Calculated properties

crystal	space group	system	method	result	measured
KOsOCl4	#12	ε_[010] = -1.6%, uniaxial	r2SCAN+D3(BJ)	lattice parameter a 12.18 Å; lattice constant b 3.647 Å; unit cell dimension c 7.268 Å; theoretical density 4.195 g cm⁻³; mean nearest-neighbor separation 2.309 Å; shortest O–X distance (X in the first shell) 1.823 Å	-
TlCu2InCl6	#148	ε_[11-20] = -0.75%, uniaxial	DFT-HSE06	lattice parameter a 6.738 Å; unit cell dimension c 21.87 Å; theoretical density 3.837 g cm⁻³; mean nearest-neighbor separation 2.385 Å; shortest Cl–X distance (X in the first shell) 2.255 Å; longest Cl bond length in the first coordination shell 2.261 Å	-
Fe2CoPt2Ni3	#47	at a pressure of 16 GPa	DFT-r2SCAN	lattice parameter a 3.561 Å; lattice constant b 3.627 Å; unit cell dimension c 7.145 Å; theoretical density 13.26 g cm⁻³; mean nearest-neighbor separation 2.519 Å; shortest Co–X distance (X in the first shell) 2.516 Å	-
NaYV3O8	#156	-	PBE+U	lattice parameter a 5.885 Å; unit cell dimension c 5.270 Å	-
spinel CoFe2O4	Fd-3m	at 6 GPa	DFT-r2SCAN	lattice parameter a 8.359 Å; theoretical density 5.336 g cm⁻³; mean nearest-neighbor separation 1.960 Å; shortest Fe–X distance (X in the first shell) 2.019 Å; longest Fe bond length in the first coordination shell 2.019 Å; relative volume variation -2.925 %	CoFe2O4 (spinel, Fd-3m) at ambient pressure: a = 8.39 Å, density 5.29 g/cm³ (X-ray density)
SrCuSeF	#129	+1.5% isotropic strain within the (001) plane	DFT-r2SCAN	lattice parameter a 4.115 Å; unit cell dimension c 8.699 Å; theoretical density 5.617 g cm⁻³; mean nearest-neighbor separation 2.505 Å; shortest Cu–X distance (X in the first shell) 2.522 Å; longest Cu bond length in the first coordination shell 2.522 Å	unstrained SrCuSeF (P4/nmm): a = 4.063, c = 8.842 Å (diffraction)
ZrNiGe	#129	at a pressure of 15 GPa	DFT-r2SCAN	lattice parameter a 3.727 Å; unit cell dimension c 6.288 Å; theoretical density 8.464 g cm⁻³; mean nearest-neighbor separation 2.491 Å; shortest Ge–X distance (X in the first shell) 2.389 Å; longest Ge bond length in the first coordination shell 2.728 Å	-
FeCo5Pd	#160	-	DFT-PBEsol	lattice parameter a 2.530 Å; unit cell dimension c 42.70 Å; theoretical density 9.620 g cm⁻³; mean nearest-neighbor separation 2.452 Å; shortest Co–X distance (X in the first shell) 2.420 Å; longest Co bond length in the first coordination shell 2.635 Å	-
MgHg5Se6	R32	-	DFT-r2SCAN	lattice parameter a 7.808 Å; unit cell dimension c 19.75 Å; theoretical density 7.171 g cm⁻³; mean nearest-neighbor separation 2.620 Å	-
Cr6Ni3Pt	#38	at a pressure of 8 GPa	DFT-r2SCAN	lattice parameter a 3.411 Å; lattice constant b 3.406 Å; unit cell dimension c 19.12 Å; theoretical density 10.21 g cm⁻³; mean nearest-neighbor separation 2.410 Å; average of the 12 shortest interatomic distances from the Cr site 2.518 Å	-
La2FeScSe6	Fm-3m	-	DFT-PBEsol	lattice parameter a 9.697 Å; theoretical density 6.210 g cm⁻³; mean nearest-neighbor separation 2.560 Å; shortest Fe–X distance (X in the first shell) 2.315 Å; longest Fe bond length in the first coordination shell 2.315 Å	-
HfTiPd2Ni2Al2	#31	-	DFT-r2SCAN	lattice parameter a 4.340 Å; lattice constant b 8.714 Å; unit cell dimension c 6.114 Å; theoretical density 8.770 g cm⁻³; mean nearest-neighbor separation 2.597 Å; shortest Al–X distance (X in the first shell) 2.578 Å	-
Au8Zn2Al	#12	-	DFT-r2SCAN	lattice parameter a 14.68 Å; lattice constant b 4.127 Å; unit cell dimension c 6.428 Å; theoretical density 15.59 g cm⁻³; mean nearest-neighbor separation 2.672 Å; conventional unit cell angle β 108.5 °	-
TiPt8	I4/mmm	-	DFT-r2SCAN	lattice parameter a 8.359 Å; unit cell dimension c 3.915 Å; theoretical density 19.53 g cm⁻³; mean nearest-neighbor separation 2.730 Å; shortest Pt–X distance (X in the first shell) 2.707 Å; longest Pt bond length in the first coordination shell 2.858 Å	a = 8.312, c = 3.897 Å (diffraction)
Y2CoNi	#123	-	DFT-r2SCAN	lattice parameter a 3.389 Å; unit cell dimension c 6.728 Å; theoretical density 6.349 g cm⁻³; mean nearest-neighbor separation 2.927 Å	-
URuB4	#65	-	DFT-r2SCAN	lattice parameter a 7.290 Å; lattice constant b 9.367 Å; unit cell dimension c 3.516 Å; theoretical density 10.58 g cm⁻³; mean nearest-neighbor separation 1.972 Å; shortest U–X distance (X in the first shell) 2.618 Å	-